Computed values

DFT-PBEsol run on V-Ir compound VIr3 (I4/mmm) finished: volume per atom = 13.7 Å^3/atom; vs measured: VIr3 (Pm-3m): volume = 13.85 Å³/atom (diffraction)
SevenNet-l3i5 (machine-learned potential) run on tantala (Ta2O5) (Cmmm), neutral point defect V_{Ta}, supercell of 28 atoms, under oxygen-rich conditions finished: E_f = 3.06 eV